ilmenite-type MnSnO3 (R-3), +1.5% shear strain between [11-20] and [0001] | DFT (PBEsol) (remark: not the ground state) | mean nearest-neighbour distance: 2.063 angstrom | distance from oxygen to the closest atom in its first coordination shell: 2.057 angstrom | maximum first-shell O–neighbour separation r_max: 2.344 angstrom
orthorhombic Nb2Co2CuAg (Pmma), +4.5% shear strain between [100] and [010] | r2SCAN+rVV10 | N(E) within ~0.4 eV of E_F: 0.957 states/eV per atom | spin polarization around the Fermi energy: -0.68 % | max. atomic spin moment m_s: 1.672 μB
carbon (C), free-standing 2D crystal, +1% uniaxial strain in its plane, at right angles to a shortest lattice vector | AM05 | E_strain: 2.653 meV/atom | 2D uniaxial stress σ (positive in tension): 3.396 N/m
orthorhombic titanium digermanide (TiGe2) (Cmcm) | r2SCAN meta-GGA | heat of formation: -0.4 eV atom⁻¹
trigonal WMo3S3Se5 (P3m1) | PBE+D3(BJ) (remark: doubtful: the gap is so narrow that the bands may be inverted) | CBM effective mass: 0.63 m₀
tetragonal CaPbF4 (P4/mmm) | DFT-LDA (remark: without LO-TO splitting) | ω_max(Γ): 380 cm^-1
WMoO6, free-standing 2D crystal, -2% biaxial strain in its plane | rVV10 (remark: doubtful) | ionization potential (IP): 8.8 eV
trigonal BiScPI (P3m1) | PBE+D3(BJ) | heat of formation: -0.4 eV atom⁻¹
NaCl-type cadmium(II) selenide, +1.2% uniaxial strain along [111] | SCAN | E_strain: 0.759 meV/atom | σ (uniaxial, tension positive): 1.087 GPa
orthorhombic WMoC2 (Pmm2) | r2SCAN meta-GGA | N(E) within ~0.2 eV of E_F: 0.171 states/eV per atom | mean Fermi speed: 5.252 10⁵ m/s
BiInGa2O6 (R3), +2.4% shear strain between [1-100] and [0001] | PBE0@PBE | theoretical smallest direct gap: 4.300 eV
monoclinic SnGeSi2O8 (C2), +1.2% biaxial strain in the (100) plane | DFT (PBE) | cell parameter a: 7.250 angstrom | lattice parameter b: 7.354 angstrom | lattice constant c: 7.446 angstrom | density: 3.141 g/cm³ | mean nearest-neighbour distance: 1.675 angstrom | distance from silicon to the closest atom in its first coordination shell: 1.636 angstrom
VMn2Si (Fm-3m) | DFT (PBEsol) | volume: 11 Å³ per atom
RuAsP (Pmn21), -2.25% uniaxial strain along [001] | PET-MAD-S 1.6+D3(BJ) (machine-learned potential) | E_strain: 9.019 meV/atom | σ (uniaxial, tension positive): -8.491 GPa
rhombohedral PbSnPBi (R3m) | DFT (PBE) | heat of formation: 0.2 eV atom⁻¹
γ-Si3N4 (Fd-3m) | WC | heat of formation: -1.3 eV atom⁻¹; vs lab value: formation enthalpy = -776 kJ/mol (powder, oxide melt drop solution calorimetry)
trigonal MgCd2O3 (P-3m1), -1% biaxial strain in the (0001) plane | DFT (PBEsol) | theoretical smallest direct gap: 0.619 eV
orthorhombic Hf3ZrO8 (Cmmm), at 5 GPa | DFT (PBEsol) (remark: doubtful) | CBM effective mass: 0.86 m₀
MgAg2Sc (Fm-3m) | vdW-DF-C09 | volume: 18 Å³ per atom
orthorhombic NaTa3O8 (Pmmn), -2.4% uniaxial strain along [010] | SevenNet-0+D3(BJ) (machine-learned potential) | volume: 14 Å³ per atom; vs lab value: unstrained NaTa3O8 (Ibam): volume = 11.05 Å³/atom (diffraction)
V2AlC MAX phase (P63/mmc), +1% uniaxial strain along [0001] | r2SCAN meta-GGA | volume: 12 Å³ per atom
NaSrTa2O6 (Cmmm), -2% biaxial strain in the (001) plane | DFT-LDA | theoretical VBM–CBM gap: 0.0 eV
Sc3InN4 (C2/m), -1.5% uniaxial strain along [001] | DFT (PBE) | CBM effective mass: 0.42 m₀
orthorhombic Si4C3Ge (Amm2), +2% uniaxial strain along [001] | PET-OMat-S (machine-learned potential) | volume: 13 Å³ per atom